First-principles data

bismuth(III) telluride (space group R3m, no. 160) / DFT-LDA (remark: doubtful: it includes the strain energy of another functional's geometry) / ΔHf -0.18 eV/atom; vs experiment: Bi2Te3 (R-3m): formation enthalpy = -79.21 kJ/mol (powder, 298 K, EMF of concentration cells)
La2InSi (space group Fm-3m) / rMS-RPBEl / ΔHf -0.44 eV/atom
chalcopyrite copper gallium disulfide (space group I-42d, no. 122), [110] axis strained uniaxially by -3% / PET-OMat-S (machine-learned potential) / lowest zone-center optical phonon frequency (negative if imaginary) 74.18 cm⁻¹
Y3NiIn2Al3 (space group P-62m) / DFT (r2SCAN) / density 5.489 g/cc / mean nearest-neighbour (NN) spacing 2.765 angstrom / unit-cell parameter a 7.149 angstrom / unit cell dimension c 4.347 angstrom / mean In-site bond distance (CN = 9) 3.020 angstrom
Al4Nb5TiW2 (space group I4mm, no. 107), +1.2% shear, axes [110] and [001] / MACE-MPA-0 (machine-learned potential) (remark: doubtful: the cells may differ in a second way, such as a distortion that only some of them made, so their differences needn't come from the stated change) / strain energy -10.52 meV/atom
CN3Zr4 (space group Pm, no. 6) / HISS+SOC / DOS near EF (about ±0.2 eV) 0.296 states/eV per atom
InLuScZn (space group I4/mmm, no. 139), -1.5% (110) biaxial strain / PET-MAD-S 1.6 (machine-learned potential) / lowest zone-center optical phonon frequency (negative if imaginary) 66.81 cm⁻¹
IrMoO6Ru (space group P3m1, no. 156) / DFT-LDA / net magnetic moment μ 0.20 μ_B/atom